BaTi2O5 (C2/m): calculated and measured properties

Volume. Calculations give 13.15 Å³/atom with PET-OMat-S (machine-learned potential), 13.15 Å³/atom with SevenNet-l3i5 (machine-learned potential), 12.58 Å³/atom with r2SCAN+rVV10, 13.18 Å³/atom with MACE-MPA-0 (machine-learned potential), 12.75 Å³/atom with r²SCAN, 12.52 Å³/atom with GGA-PBEsol, 13.15 Å³/atom with SevenNet-0 (machine-learned potential) and 13.06 Å³/atom with GGA-PBE. Measurements give 12.68 Å³/atom (diffraction).